Calculated properties

crystal; symmetry; system; theory; remark; result; lab value
GeSc2Te4; I-4m2; (100) surface plane, d_slab = 5.9 Å; DFT-PBE; -; surface energy σ 0.15 J/m^2; -
Ir3CuCo2Al6; P-3m1; (10-10) surface, 10.9 Å film; DFT-PBE; -; vacuum work function 4.54 eV; -
normal spinel zinc orthostannate; -; -; DFT-r2SCAN; -; "theoretical largest spacing between adjacent energy levels near the Fermi level 0.960 eV; theoretical energy of the lowest unoccupied state relative to the highest occupied state 0.939 eV"; -
r-boron nitride; -; free-standing 2D crystal, 2 monolayers; DFT (LDA); -; theoretical E_gap 4.32 eV; BN (R3m): optical gap 6.15 eV (film, 1 layer, 4 K, deep-UV reflectance contrast)
Y3ScCu4 intermetallic; Im-3m; V_Y^{0} defect, 32-atom cell, chemical potentials of the pure elements; PET-MAD-S 1.6 (machine-learned potential); -; energy of formation 2.29 eV; -
Al4P3Sb; P1; Si_P defect (site 2 of 3), 1 of 12 replaced; SevenNet-0 (machine-learned potential); -; substitutional energy 1.63 eV; -
Ga4TeSe3; Cm; -; r²SCAN+D3(BJ); -; hole effective mass mh* harmonically averaged over directions 0.299 mₑ; -
Li2Cs2Br3Cl; P4mm; -; PET-OMat-S (machine-learned potential); -; atomic volume 33.6 Å3/atom; -
orthorhombic antimony selenide; -; -; PBE0@PBE; -; theoretical E_gap 1.88 eV; band gap 1.2 eV (300 K)
Sn3Ge; P-4m2; -; r²SCAN+rVV10; -; "density of electronic states g(E) within roughly 0.4 eV on either side of the Fermi level 0.067 states/eV per atom; mixing energy relative to Ge and Sn in the Fd-3m structure 38.76 meV atom⁻¹"; -
Mg4ZnS5; C2/m; neutral S vacancy (next to 6 Mg), 30-atom cell, from the pure elements; PET-OMat-S (machine-learned potential); -; energy of formation 4.27 eV; -
ScGa3O6; R-3; -; MACE-MPA-0+D3(BJ) (machine-learned potential); -; "isotropic shear modulus μ (Hill approximation) 80.52 GPa; Hill Young's modulus EH 206.8 GPa; elastic stiffness c11 331.1 GPa; elastic stiffness c12 134.1 GPa; elastic stiffness c13 77.36 GPa; elastic stiffness c33 236.3 GPa"; -
Ti4NbRu5; P4/m; (101) surface, 11.2 Å film; DFT (LDA); -; density of electronic states g(E) within roughly 0.2 eV on either side of the Fermi level 0.679 states/eV per atom; -
tungsten mononitride; P-3m1; V_W^{0} defect, supercell size: 36 atoms; DFT-PBEsol; -; density of electronic states g(E) within roughly 0.4 eV on either side of the Fermi level 0.409 states/eV per atom; -
tantalum molybdenum selenide (TaMoSe4); -; As_Se defect (next to 1 Mo and 2 Ta) in a sheet, 1 of 24 replaced; optB88-vdW; doubtful: it includes the strain energy of another functional's geometry; substitutional energy 1.68 eV; -
Hf2Zr2AuCu; C2/m; (100) surface, 5.6 Å film; PET-MAD-S 1.6 (machine-learned potential); -; surface energy σ 2.55 J/m^2; -